[r²SCAN+rVV10] V2W2Se7Te in #156: DOS within ~0.4 eV of E_F = 0.224 states/eV per atom, spin polarisation in the vicinity of the Fermi level = -18.38 %, largest on-site spin moment = 1.096 μB
[DFT-PBEsol] Rb4AgFeF8 in C2/m, +2% uniaxial strain along [010], other dimensions held (remark: not the ground state): theoretical energy band gap = 0.00 eV
[DFT-PBE] TaZr4Ti3Si8 in Pm: ρ = 5.788 g/cm3, mean NN distance = 2.546 Å, a-axis lattice constant = 6.768 Å, b lattice parameter = 3.745 Å, length of lattice vector c = 10.35 Å, β angle of the conventional unit cell = 90.00 deg
[MEAM (force field)] PdNi7 in #47, +0.75% equibiaxial strain in (001): atomic volume = 11.6 Å³/atom
[DFT-PBE] CuAu-type GaInP2: compression modulus = 67 GPa
[PET-MAD-S 1.6+D3(BJ) (machine-learned potential)] AlB5N3Sb3 in #5: atomic volume = 18.3 Å³/atom
[DFT-PBEsol] FeCoNi2 in #51, +0.8% equibiaxial strain in (001): largest Co–ligand distance in the first coordination shell = 2.480 Å, perpendicular strain ε_⊥ along the (001) normal = -0.518 %
[GFN1-xTB (tight binding)] SnSi7C8 in P3m1, -3% uniaxial strain along [11-20]: elastic strain energy = 11.81 meV per atom, σ_uniaxial (tensile > 0) = -11.04 GPa
[GFN1-xTB (tight binding)] PtSSe, nanosheet: theoretical minimum direct energy gap = 1.389 eV
[DFT (LDA)] HBr in #107: atomic volume = 18.9 Å³/atom [expt.: HBr (Cmc21): volume 23.36 Å³/atom (diffraction)]
[DFT-PBEsol] Zn5S2Se2Te in #44: E_form = -0.65 eV per atom
[MS2] In4Ga4P5As3 in #8, -0.8% uniaxial strain parallel to [010]: theoretical minimum direct energy gap = 0.686 eV
[rVV10] tetragonal FeTe (remark: doubtful: the cells may be in different spin or electronic states, so their differences needn't come from the stated change): atomic volume = 22.3 Å³/atom [expt.: FeTe (P63/mmc): volume 17.67 Å³/atom (diffraction)]
[DFT-PBEsol] crednerite CuMnO2, -1.5% uniaxial strain parallel to [010]: atomic volume = 11.2 Å³/atom [expt.: unstrained CuMnO2 (C2/m): volume 11.38 Å³/atom (diffraction)]
[PET-OMat-S (machine-learned potential)] La2AuCoSb4 in #115, -1.5% equibiaxial strain in (001): atomic volume = 25.4 Å³/atom
[MS2] Cs2PbSnBr6 in #123: theoretical energy band gap = 1.15 eV
[GLLB-SC] ideal beta-cristobalite GeO2: average electron effective mass = 0.38 mₑ
[DFT-PBEsol] Pb2SnTiO6 in #99: theoretical minimum direct energy gap = 2.223 eV
[PET-OMat-S (machine-learned potential)] Rb2CuAsCl6 in #164: atomic volume = 27.8 Å³/atom
[DFT-r2SCAN] Cr2Bi in #139 (remark: doubtful): atomic volume = 17.0 Å³/atom
[DFT-PBEsol] Li5ZrNAs2 in #123 (remark: without LO-TO splitting): top zone-centre optical mode = 602 cm⁻¹
[revTPSS] MnFe5Sn2Ge2 in #8: magnetic moment = 1.13 μ_B/atom
[DFT-PBEsol] Sn2SSe in #166: Hill-averaged shear modulus G_H = 31.02 GPa, Hill Young's modulus E_H = 78.94 GPa, elastic constant C11 = 97.81 GPa, elastic constant C12 = 29.77 GPa, elastic constant C13 = 46.26 GPa, elastic constant C33 = 80.08 GPa
[DFT-PBE] HfBiCl, sheet, +2% biaxial strain in its plane: DOS within ~0.2 eV of E_F = 0.599 states/eV per atom, average in-plane stress σ_2D (+ tensile, − compressive) = 1.854 N/m
[DFT-r2SCAN] Ge3C in #115: ρ = 5.631 g/cm3, mean NN distance = 2.167 Å, a-axis lattice constant = 3.605 Å, length of lattice vector c = 5.216 Å, average of the 4 shortest interatomic distances from the C site = 2.103 Å
[DFT-PBEsol] CaCo2SnO6 in #155: atomic volume = 9.8 Å³/atom
[DFT (LDA)] CdSnO2 in P4mm: atomic volume = 16.1 Å³/atom
[DFT-PBEsol] wurtzite CdTe, wurtzite starting geometry: atomic volume = 34.2 Å³/atom [expt.: CdTe (F-43m): volume 34.01 Å³/atom (diffraction)]
[GFN1-xTB (tight binding)] Si2CGe in #122: theoretical energy band gap = 0.83 eV
[HSE06@PBE] Pb2HfZrO6 in P4mm, +0.8% biaxial strain in the (110) plane: theoretical energy band gap = 3.24 eV
[DFT-PBE] B1 PbTe: theoretical minimum direct energy gap = 0.829 eV [expt.: smallest direct gap 0.32 eV (rocksalt, 300 K)]
[EAM (force field)] Zr2CoCu in Pm (remark: doubtful: it relaxed to a cell whose proportions differ from the given one's by over 8%): Hill-averaged shear modulus G_H = 36.05 GPa, Hill Young's modulus E_H = 98.53 GPa, ν (Hill average) = 0.367, longitudinal wave velocity of the polycrystalline aggregate = 4.688 km/s, S-wave velocity of the polycrystalline material = 2.150 km/s, Θ_D (elastic) = 284.9 K